DFT results

With PET-OMat-S (machine-learned potential), we obtain for WCrO₄ (P4̄2₁m, no. 113) (-1.5% biaxial strain in the (110) plane) (remark: doubtful: it relaxed to a cell whose proportions differ from the given one's by over 8%) a volume of 11.0 Å³ per atom.
Calculations on Ga₂CO (P6̄m2, no. 187) with DFT (PBEsol) yield a volume of 11.8 Å³ per atom.
Calculations on Hf3ZrO8 (P-4m2) (+1.6% biaxial strain in the (110) plane) with DFT-LDA yield a volume of 10.9 Å³ per atom.
With PBE+D3(BJ), we obtain for KHgH2S2 (P-4m2) (at 8 GPa) a volume of 15.9 Å³ per atom.
With DFT (PBEsol), we obtain for YPtGa₃ (I4̄m2, no. 119) a volume of 17.8 Å³ per atom.
With SevenNet-0+D3(BJ) (machine-learned potential), we obtain for As₂Sb₂Se₃Te₃ (Cm, no. 8) a volume of 26.7 Å³ per atom.
With rev-vdW-DF2, we obtain for HgCl (I4/mmm) (-1% biaxial strain in the (100) plane) a volume of 27.5 Å³ per atom. In experiments on unstrained HgCl (I4/mmm), the volume is 27.35 Å³/atom (diffraction).
Calculations on BaCr₂O₅ (C2/m, no. 12) with PBE+U yield a volume of 12.8 Å³ per atom.